Zn<sub>2</sub>AuZr [P4/mmm] was studied in hybrid DFT (HSE06) (remark: without LO-TO splitting), where its highest optical phonon frequency at Γ equals 219 cm-1.
Within hybrid DFT (HSE06), RhSrGeSi<sub>2</sub> [I4mm] (remark: without LO-TO splitting) is found to have a highest optical phonon frequency at Γ of 343 cm-1.
AlAg<sub>2</sub>BaS<sub>4</sub> [I222] was studied in PET-OMAD-S (machine-learned potential) (remark: without LO-TO splitting), where its highest optical phonon frequency at Γ equals 424 cm-1.
PtRhFeV [Pmmm] (ε_[001] = +1%, uniaxial) was studied in DFT-PBEsol (remark: doubtful; without LO-TO splitting), where its highest optical phonon frequency at Γ equals 230 cm-1.
Within EAM (force field), Pd<sub>2</sub>NiTi [P4/mmm] (under 9 GPa) (remark: without LO-TO splitting) is found to have a highest optical phonon frequency at Γ of 309 cm-1.
Within DFT-PBEsol, Hf<sub>3</sub>SiC [Pm-3m] (remark: without LO-TO splitting) is found to have a highest optical phonon frequency at Γ of 612 cm-1.
Ga<sub>2</sub>In<sub>5</sub>AsSb<sub>6</sub> [R3m] was studied in PET-OMAD-S (machine-learned potential) (remark: without LO-TO splitting), where its highest optical phonon frequency at Γ equals 234 cm-1.
Experimentally, unstrained TiNiO3 (R-3) has a highest zone-centre phonon of 705 cm⁻¹ (powder, Raman spectroscopy). ilmenite TiNiO<sub>3</sub> (ε_[1-100] = +3%, uniaxial) was studied in DFT-PBEsol (remark: not the ground state; without LO-TO splitting), where its highest optical phonon frequency at Γ equals 651 cm-1.
Within MACE-MPA-0 (machine-learned potential), Mo<sub>2</sub>SrSi<sub>2</sub>C [P4/mmm] (remark: without LO-TO splitting) is found to have a highest optical phonon frequency at Γ of 402 cm-1.
Ag<sub>3</sub>TiS<sub>4</sub> [P-43m] was studied in MACE-MPA-0 (machine-learned potential) (remark: without LO-TO splitting), where its highest optical phonon frequency at Γ equals 332 cm-1.
Within DFT-PBEsol, BiCdMgK<sub>3</sub>O<sub>6</sub> [C2] (remark: without LO-TO splitting) is found to have a highest optical phonon frequency at Γ of 512 cm-1.
AlAuS<sub>2</sub> [Ibam] was studied in r2SCAN+D3(BJ) (remark: without LO-TO splitting), where its highest optical phonon frequency at Γ equals 510 cm-1.
PtTe<sub>5</sub> [Cmmm] (under 3 GPa) was studied in optB88-vdW (remark: without LO-TO splitting), where its highest optical phonon frequency at Γ equals 159 cm-1.
KYSe<sub>2</sub> [P-3m1] was studied in DFT (r2SCAN) (remark: without LO-TO splitting), where its highest optical phonon frequency at Γ equals 221 cm-1.
Within DFT-PBEsol, RbAgTl2BrCl3 [Pm] (on the lattice of RbKTl2BrCl3) (remark: without LO-TO splitting) is found to have a highest optical phonon frequency at Γ of 224 cm-1.
NiAuMn [I4mm] was studied in hybrid DFT (HSE06) (remark: not the ground state; without LO-TO splitting), where its highest optical phonon frequency at Γ equals 216 cm-1.
Within DFT (LDA), hcp Fe [P6<sub>3</sub>/mmc] (remark: without LO-TO splitting) is found to have a highest optical phonon frequency at Γ of 351 cm-1.
Within PET-OMat-S (machine-learned potential), AlCu<sub>2</sub>Rh [F-43m] (remark: without LO-TO splitting) is found to have a highest optical phonon frequency at Γ of 291 cm-1.
WAs<sub>2</sub> [P-6m2] was studied in DFT (LDA) (remark: without LO-TO splitting), where its highest optical phonon frequency at Γ equals 328 cm-1.
Within DFT (r2SCAN), K2LaTlI6 [R3] (remark: without LO-TO splitting) is found to have a highest optical phonon frequency at Γ of 127 cm-1.
Within DFT-PBEsol, PdSeO<sub>4</sub> [C2/c] (ε_[100] = +3.6%, uniaxial) (remark: without LO-TO splitting) is found to have a highest optical phonon frequency at Γ of 800 cm-1.
InGa2AlSb2As2 [Cm] was studied in SevenNet-0 (machine-learned potential) (remark: without LO-TO splitting), where its highest optical phonon frequency at Γ equals 296 cm-1.
Within DFT-PBEsol, SrLi2SiTe4 [I-42m] (remark: without LO-TO splitting) is found to have a highest optical phonon frequency at Γ of 351 cm-1.
In the lab, unstrained Si3N4 (beta, P63/m) shows a highest zone-centre phonon of 1045 cm⁻¹ (ceramic, 300 K, micro-Raman). gamma-Si<sub>3</sub>N<sub>4</sub> [Fd-3m] (ε<sub>biax</sub> = +2% in the (111) plane) was studied in DFT-PBEsol (remark: without LO-TO splitting), where its highest optical phonon frequency at Γ equals 911 cm-1.
Mo<sub>2</sub>V [I4/mmm] was studied in rev-vdW-DF2 (remark: without LO-TO splitting), where its highest optical phonon frequency at Γ equals 298 cm-1.
ordered Ba<sub>0.5</sub>Ca<sub>0.5</sub>As [P-6m2] (ε_[1-100] = +1%, uniaxial) was studied in DFT (LDA) (remark: without LO-TO splitting), where its highest optical phonon frequency at Γ equals 228 cm-1.
Within DFT-PBEsol, Fe<sub>3</sub>Ni<sub>2</sub> [Immm] (remark: without LO-TO splitting) is found to have a highest optical phonon frequency at Γ of 291 cm-1.
Within DFT (r2SCAN), Al<sub>3</sub>InPSb<sub>3</sub> [R3m] (remark: without LO-TO splitting) is found to have a highest optical phonon frequency at Γ of 422 cm-1.
AgRu<sub>2</sub>Mo [P4/mmm] was studied in DFT-PBEsol (remark: without LO-TO splitting), where its highest optical phonon frequency at Γ equals 219 cm-1.
W<sub>2</sub>GeP [P4mm] was studied in PET-OMAD-S (machine-learned potential) (remark: without LO-TO splitting), where its highest optical phonon frequency at Γ equals 310 cm-1.
Ag<sub>3</sub>SiF<sub>7</sub> [Cm] was studied in DFT-PBEsol (remark: without LO-TO splitting), where its highest optical phonon frequency at Γ equals 696 cm-1.
Pb<sub>2</sub>Rh [I4/mcm] was studied in DFT (r2SCAN) (remark: without LO-TO splitting), where its highest optical phonon frequency at Γ equals 170 cm-1.